compound & symmetry & case & measured & method & result \\
\hline
cubic K₃Sb & Fm3̄m, No. 225 & - & band gap = 1.4 eV (cubic, p-type photocathode) & HSE06@PBE & computed direct band gap 1.813 eV \\
tetragonal NbTaSi₂ & P4/mmm, No. 123 & in the HfTaSi₂ lattice & - & PBEsol & second-order elastic constant C13 38.65 GPa; second-order elastic constant C33 329.1 GPa; second-order elastic constant C44 30.03 GPa; Voigt-Reuss-Hill Poisson ratio ν_VRH 0.306; aggregate compressional wave velocity V_P 5.214 km s⁻¹; polycrystalline transverse sound velocity 2.756 km s⁻¹ \\
AuO2 & P42/mnm & - & - & rVV10 & mean distance to the closest neighbouring atom 2.043 Å; lattice parameter a 4.642 Å; unit cell dimension c 3.458 Å; minimum distance from Au to any other atom 2.043 Å \\
α-NaVO3 & C2/c & - & - & r2SCAN & magnetization M 0.00 μ_B/atom \\
trigonal InGaN₂ & P3m1, No. 156 & +2% equibiaxial strain in (0001) & In0.5Ga0.5N (alloy, wurtzite, P63mc): band gap = 1.75 eV (film, 295 K, optical absorption) & PBEsol & computed electronic band gap 0.30 eV \\
trigonal TaBSi₂ & P3m1, No. 156 & - & - & LDA & computed electronic band gap 0.00 eV \\
HfW3C2 & P63/mmc & -2% biaxial strain in the (0001) plane & - & PBEsol & density of states within about 0.4 eV of the Fermi energy 0.679 states/eV per atom; E_strain 14.31 meV/atom; mean in-plane stress σ_∥ (positive = tensile) -9.189 GPa \\
hexagonal La₂TiMoN₄ & P6̄m2, No. 187 & - & - & PET-MAD-S 1.6 (machine-learned potential) & V/N 12.9 Å³/atom \\